Crystal & Symmetry & Case & Method & Remark & Result & measured \\
\hline
AlCuPt$_{2}$ & P4/mmm & +1.5% uniaxial strain along [110] & PBE & - & density of states N(E) averaged over approximately E$_{F}$ ± 0.2 eV 0.189 states/eV per atom; Fermi-surface average of v$_{F}$ 6.078 10⁵ m/s; elastic strain energy 2.057 meV per atom; longitudinal stress in uniaxial tension (+) or compression (−) 3.077 GPa & - \\
Mn$_{2}$SSe & C2/m & - & PBEsol & - & average volume per atom 17 Å³ per atom & - \\
MoAg & Cmmm & -1% uniaxial strain along [001] & LDA & doubtful & Fermi-surface average of v$_{F}$ 5.098 10⁵ m/s & - \\
Au2CoAl & P3m1 & at 2.5 GPa & PBEsol & - & magnetization M 0.3 μ_B/atom & - \\
Ge$_{2}$SiN$_{4}$ & P2$_{1}$/m & +1.5% biaxial strain in the (001) plane, other dimensions held & PBE0@PBE & - & calculated smallest direct gap 4.933 eV & - \\
H$_{2}$SiMoO$_{6}$ & R-3 & - & GW (G0W0 from PBE) & - & calculated smallest direct gap 2.514 eV & - \\
Cd$_{3}$SnSe$_{3}$Te & Pm & on the lattice of SnGe3Se3Te & LDA & - & density of states N(E) averaged over approximately E$_{F}$ ± 0.2 eV 0.175 states/eV per atom & - \\
ZnCd$_{5}$O$_{6}$ & P-3m1 & - & r2SCAN & - & calculated smallest direct gap 0.192 eV & - \\
Sn$_{2}$GeS$_{3}$ & P-3m1 & - & PET-OMat-S (machine-learned potential) & - & E$_{form}$ -0.3 eV per atom & - \\
AlTi & P-6m2 & -1% biaxial strain in the (0001) plane & MACE-MPA-0 (machine-learned potential) & - & lowest ω$_{opt}$(Γ) (< 0 if imaginary) 157.1 cm⁻¹ & - \\
LaCuO$_{2}$ & R-3m & - & PBEsol & - & lowest ω$_{opt}$(Γ) (< 0 if imaginary) -116.8 cm⁻¹ & - \\
Ti$_{2}$HfN$_{3}$ & I4/mmm & +1.5% biaxial strain in the (001) plane & PET-MAD-S 1.6 (machine-learned potential) & - & elastic strain energy 8.342 meV per atom; avg. in-plane stress (+ = tension) 8.262 GPa & - \\
Al$_{3}$PAsSb & P3m1 & +2.25% shear strain between [0001] and [11-20] & PBEsol & without LO-TO splitting & top zone-centre optical mode 424 cm⁻¹ & - \\
delafossite AgCoO2 & R-3m & - & PBE & without LO-TO splitting & top zone-centre optical mode 521 cm⁻¹ & - \\
AlB2-type HoB$_{2}$ & - & - & r2SCAN & - & average volume per atom 12 Å³ per atom & volume 11.85 Å³/atom (diffraction) \\
NbP & I4$_{1}$md & +3% uniaxial strain along [001] & optB88-vdW & - & average volume per atom 17 Å³ per atom & - \\